Calculated properties

crystal  symmetry  case  theory  remark  result  measured
Ru$_2$MgGe$_2$  I4/mmm  substitutional lead on the magnesium site (PbMg), on 1 of 5 sublattice sites  r2SCAN meta-GGA  -  energy of substitution 1.37 eV  -
IrSn2Pb2  Pnc2  -  vdW-DF2  -  ΔE$_f$ 0.06 eV/atom  -
Rb$_2$FrBr$_3$  P$\bar{3}$m1  neutral francium-site vacancy (VFr), 24-site supercell  revTPSS  -  total magnetization of the cell 0.998 μ_B; highest spin magnetic moment among all atomic sites 0.083 μ_B  -
RuPt12Pd3  P4/mmm  Ni substituting for Pt (site 4 of 5), 1 in 24  SevenNet-l3i5 (machine-learned potential)  -  energy of substitution -0.01 eV  -
TaVPd2  P4mm  -  AM05  -  net magnetization 0.00 μB per atom  -
Sn$_3$S$_4$Se$_2$  R3  2D form, number of layers: 3  DFT-LDA  doubtful  VBM depth below vacuum 6.21 eV  -
(0 0 1)-oriented orthorhombic CrGdO$_3$ surface  -  slab thickness = 10.5 Å  HISS  not the ground state  net magnetization 2.00 μB per atom  -
InCuAgSc  F$\bar{4}$3m  -  r2SCAN+D3(BJ)  -  electronic density of states near the Fermi level (within about 0.2 eV) 0.353 states/eV per atom; Fermi velocity averaged over the Fermi surface 6.300 10⁵ m/s  -
Mn$_8$Si  I4/mmm  -  DFT (PBEsol)  -  lowest Γ-point phonon frequency excluding acoustic modes (imaginary reported as negative) 114.2 cm⁻¹  -
InZnLa  P6$_3$mc  substitutional lead on the indium site (PbIn), on 1 of 8 sublattice sites  HSE06 hybrid DFT  doubtful: it includes the strain energy of another functional's geometry  energy of substitution -0.01 eV  -
Ga$_3$NPSb  P3m1  -  DFT (PBEsol)  without LO-TO splitting  top zone-centre optical mode 558 cm⁻¹  -
Zr4InN3  P63/mmc  P substituting for N (site 2 of 2), 1 in 18  r2SCAN meta-GGA  -  electronic density of states near the Fermi level (within about 0.4 eV) 0.279 states/eV per atom  -
MgPd2Cu  I4/mmm  Pt substituting for Pd (site 1 of 2), 1 in 16  HSE06 hybrid DFT  -  electronic density of states near the Fermi level (within about 0.4 eV) 0.180 states/eV per atom  -
AlIn$_4$P$_4$Sb  Imm2  neutral lithium in an interstitial position ($\mathrm{Li_{i}}$), 30-site supercell  r2SCAN meta-GGA  -  maximum change in position of a host atom 0.159 angstrom  -
Ga$_4$In$_3$PAs$_6$  Cm  substitutional zinc on the gallium site (ZnGa) (site 3 of 4), on 1 of 12 sublattice sites  WC  doubtful: it includes the strain energy of another functional's geometry  energy of substitution 0.82 eV  -
Cd$_4$ZnSe$_4$S  I$\bar{4}$  -  DFT (PBEsol)  -  calculated E$_{gap}$ 0.69 eV  -
(1 0 0)-oriented ZnCd$_4$SeTe$_4$ surface  I$\bar{4}$m2  slab thickness = 6.7 Å  optPBE-vdW  -  VBM depth below vacuum 5.40 eV  -
RbICl  P-1  (100) surface, 18.3 Å film  rMGGAC  -  CBM depth below vacuum 3.15 eV  -
Sc2S3  Fddd  (001) surface, 10.9 Å film  DFT-LDA  -  CBM depth below vacuum 4.39 eV  -
bandylite (H$_4$CuBO$_4$Cl)  -  neutral boron-site vacancy (VB), 44-atom simulation cell, with respect to the elemental phases  DFT (PBEsol)  -  formation energy E$_f$ 9.22 eV  -
GaInCdSiAs$_4$  I$\bar{4}$  -  r2SCAN meta-GGA  -  electron effective mass 0.05 mₑ  -
PdZrSi  Pnma  substitutional cadmium on the palladium site (CdPd), on 1 of 8 sublattice sites  PET-OMat-S (machine-learned potential)  -  energy of substitution 2.08 eV  -
Y$_4$C$_5$  Pbam  substitutional phosphorus on the carbon site (PC) (site 1 of 3), on 1 of 20 sublattice sites  vdW-DF2  doubtful: the cells may differ in a second way, such as a distortion that only some of them made, so their differences needn't come from the stated change  electronic density of states near the Fermi level (within about 0.4 eV) 0.353 states/eV per atom  -
MnK$_2$I$_5$Cl  I4mm  -  PET-OMat-S (machine-learned potential)  -  ΔE$_f$ -1.04 eV/atom  -
Fe$_2$Te  P$\bar{3}$m1  -  HSE06+D3(BJ)  -  electronic density of states near the Fermi level (within about 0.2 eV) 0.311 states/eV per atom; spin polarization near E$_F$ -35.90 %; highest spin magnetic moment among all atomic sites 3.044 μ_B  -
Pb$_2$MgS$_3$  P$\bar{3}$m1  -  DFT (PBEsol)  without LO-TO splitting  top zone-centre optical mode 279 cm⁻¹  -
IrMoV$_2$  Fm$\bar{3}$m  substitutional nickel on the iridium site ($\mathrm{Ni_{Ir}}$), on 1 of 8 sublattice sites  DFT (PBEsol)  -  electronic density of states near the Fermi level (within about 0.4 eV) 1.124 states/eV per atom; spin polarization near E$_F$ 0.50 %; total magnetization of the cell 0.820 μ_B; highest spin magnetic moment among all atomic sites 0.310 μ_B  -
PdIrLaSb$_2$  Cmme  substitutional lead on the antimony site (PbSb) (4-fold site), on 1 of 12 sublattice sites  optB88-vdW  -  electronic density of states near the Fermi level (within about 0.4 eV) 0.470 states/eV per atom  -
Ta$_2$NiO$_6$  P4$_2$/mnm  -  MS0  -  highest spin magnetic moment among all atomic sites 1.705 μ_B  ordered moment 1.93 μB (tri-rutile, for Ni, 2 K, neutron powder diffraction)
SnHf$_2$SSe$_5$  Cm  2D form, number of layers: 2  HSE06+D3  -  VBM depth below vacuum 6.46 eV  -
(0 1 0)-oriented IrTi surface  Cmcm  slab thickness = 12.2 Å  r2SCAN+SOC  -  electron work function 4.43 eV  -
PtLaAs  P6$_3$/mmc  -  HSE06 hybrid DFT  -  electronic density of states near the Fermi level (within about 0.4 eV) 0.231 states/eV per atom  -